Calculated properties

Experimentally, ZrSi (Pnma) has a formation enthalpy of -37 kcal/mol (FeB type, 298 K). With r2SCAN+SOC, we obtain for α-zirconium monosilicide a ΔE_f of -0.99 eV atom⁻¹.
With r²SCAN, we obtain for a (001)-oriented surface of CdCa2O3 [Immm] (slab thickness = 20.0 Å) an E_vac − E_VBM of 3.50 eV.
With PBEsol, we obtain for a neutral O vacancy (site 2 of 2) in CuCrO4 [C2/c] (36-atom cell) a mean radial displacement of the defect's first coordination shell (positive outward) of -0.196 Å and a maximum host-atom displacement Δr_max of 1.504 Å.
Calculations on the (110) surface of Ta3Nb5 [P4/mmm] (6.9 Å film) with r²SCAN yield an avg. NN distance r_NN of 2.782 Å, a height difference between the highest and lowest nuclei in the film of 4.641 Å and a shortest interatomic distance d_min of 2.733 Å.
Calculations on TlGeI3 [Pnma] with HSE06 yield a theoretical largest gap near E_F of 2.581 eV and a theoretical electronic gap between occupied and empty levels of 2.581 eV.
Calculations on a (110)-oriented surface of CuNaC2 [P4/mmm] (slab thickness = 10.5 Å) with PBEsol yield an E_vac − E_CBM of 4.00 eV.
With PBEsol, we obtain for Hf3ZrMn4Rh4Ge4 [P-43m] an isotropic shear modulus μ (Hill approximation) of 85.54 GPa, a Young's modulus (Voigt–Reuss–Hill average) of 225.9 GPa, a maximum phonon frequency at Γ (simulation cell) of 259.8 1/cm, an enthalpy of mixing ΔH_mix from the F-43m end members ZrMnRhGe and HfMnRhGe of -0.370 meV/atom, a Poisson's ratio (Voigt–Reuss–Hill average) of 0.320 and an aggregate compressional wave velocity V_P of 5.351 km s⁻¹.
Calculations on Sr3CaPd4Cu2Ge6 [Cm] with PBEsol yield an average volume per atom of 20.0 Å3/atom.
With HISS, we obtain for an oxygen substitutional on nitrogen in BiInTi4N2 [P-6m2] (on 1 of 8 sublattice sites) a N(E) within ~0.4 eV of E_F of 0.410 states/eV per atom.
With N12, we obtain for a tellurium substitutional on zinc (site 1 of 2) in alpha-trizinc divanadate (on 1 of 6 sublattice sites) a ΔE_sub of 3.89 eV.
Calculations on a (11-20)-oriented surface of CrNaSe2 [R3m] (slab thickness = 5.6 Å) with PBEsol yield a highest spin magnetic moment among all atomic sites of 2.978 μB.
Calculations on VTa8 [I4/mmm] with PET-OMat-S (machine-learned potential) yield a c44 of 35.54 GPa, a Poisson's ratio (Voigt–Reuss–Hill average) of 0.410, an aggregate compressional wave velocity V_P of 3.877 km s⁻¹, a shear sound speed (polycrystalline) of 1.513 km s⁻¹ and a θ_D from the mean sound velocity of 195.6 K.
With r²SCAN, we obtain for the (100) surface of RbLi2F3 [I4/mmm] (7.7 Å film) an E_vac − E_CBM of 0.51 eV.
Calculations on ZnMgSe2 [Pmn2_1] with r²SCAN yield a m_e* of 0.17 m_0.
Calculations on a (110)-oriented surface of HgAg2GeS2Se2 [Fmm2] (slab thickness = 8.6 Å) with PBEsol yield an E_vac − E_CBM of 4.96 eV.
Calculations on the neutral germanium vacancy (site 1 of 5) in SnGe5Se3Te3 [Cm] (pure-element reservoirs, 36-atom supercell) with HSE06 (remark: doubtful: it includes the strain energy of another functional's geometry) yield a defect formation enthalpy ΔH_f of 0.78 eV.
With HSE06, we obtain for a (11-20)-oriented surface of Al3Ag5 [R3m] (slab thickness = 7.3 Å) a theoretical bandgap of 0.00 eV.
Calculations on a film with its surfaces parallel to the (100) planes of GaScY (film thickness ~8 Å, plane indexed on the ordered lattice, In replacing the outermost Ga atoms) with HSEsol yield a N(E) within ~0.2 eV of E_F of 1.137 states/eV per atom.
Calculations on a lanthanum substitutional on strontium (next to 6 As and 6 Cu) in Fe2Cu2Sr3As4 [P-3m1] (on 1 of 9 sublattice sites) with PBEsol+DMFT yield a highest long-lived on-site d-electron moment in the paramagnetic (PM) phase of 1.954 μB and a highest instantaneous on-site magnetic moment of the d electrons of 2.426 μB.
Experimentally, K2CuNbSe4 (Fddd) has a = 5.745, b = 13.444, c = 23.907 Å (on the paper's own axes). Calculations on K2CuNbSe4 [Fddd] with r²SCAN yield a lattice parameter a of 5.731 Å, a cell parameter along the b axis of 13.64 Å, a c of 24.15 Å, a ρ of 3.875 g/cm^3, an avg. NN distance r_NN of 2.687 Å and a shortest interatomic distance d_min of 2.413 Å.
With HSE12, we obtain for the neutral selenium vacancy (site 2 of 2) in Hf2S2SeTe [P1] (24 atoms/cell) a N(E) within ~0.4 eV of E_F of 0.218 states/eV per atom.
Calculations on a (100)-oriented surface of AlZnCa [Imm2] (slab thickness = 6.8 Å) with r²SCAN yield a theoretical bandgap of 0.00 eV.
With r²SCAN, we obtain for a (11-20)-oriented surface of Al2NiSr [R-3m] (slab thickness = 10.4 Å) an avg. NN distance r_NN of 2.626 Å, a height difference between the highest and lowest nuclei in the film of 9.148 Å and a shortest interatomic distance d_min of 2.337 Å.
With OFR2, we obtain for Sc2C3N6 [C2/m] a reciprocal of the direction-averaged inverse hole effective mass of 1.145 m_0.
Calculations on Ag substituting for Ti in TiAl2 [Cmmm] (5.56% Ag) with r²SCAN yield a lattice parameter a of 3.926 Å, a cell parameter along the b axis of 12.07 Å, a c of 3.992 Å, an average distance from the impurity site to the 12 nearest atoms of 2.839 Å and a relative change in volume per atom of 0.259 %.
Calculations on neutral interstitial hydrogen in alpha-uranyl oxide [P-3m1] (36 atoms/cell) with PBEsol yield a total spin moment per cell of 1 μB and a highest spin magnetic moment among all atomic sites of 0.120 μB.
With SevenNet-0 (machine-learned potential), we obtain for Ga2InZn9Ca3 [Fmm2] a ΔE_f of -0.30 eV atom⁻¹.
With PBEsol, we obtain for a (100)-oriented surface of Co3Fe4 [I4/mmm] (slab thickness = 7.0 Å) a work function of 4.07 eV.
With PBEsol, we obtain for CuNb6As2 [P-62m] a ρ of 8.682 g/cm^3, an avg. NN distance r_NN of 2.604 Å, a lattice parameter a of 6.950 Å, a c of 3.524 Å and an average distance from As to its 9 nearest neighbors of 2.709 Å.
With PET-MAD-S 1.6+D3(BJ) (machine-learned potential), we obtain for ScRbGeBr6 [P312] an isotropic shear modulus μ (Hill approximation) of 5.35 GPa, a Young's modulus (Voigt–Reuss–Hill average) of 14.25 GPa, a c11 of 28.87 GPa, a c12 of 15.55 GPa, a c13 of 11.23 GPa and a c33 of 12.07 GPa.
Experiment gives Cu2GeSe3 (Imm2) a band gap of 0.8 eV. With r²SCAN, we obtain for Cu2GeSe3 (copper germanium selenide) [Cmc2_1] a theoretical bandgap of 0.15 eV.
Calculations on a (001)-oriented surface of AlCo8 [I4/mmm] (slab thickness = 7.0 Å) with PBEsol yield a N(E) within ~0.2 eV of E_F of 1.124 states/eV per atom, a DOS spin polarization near E_F of -67.37 % and a highest spin magnetic moment among all atomic sites of 1.747 μB.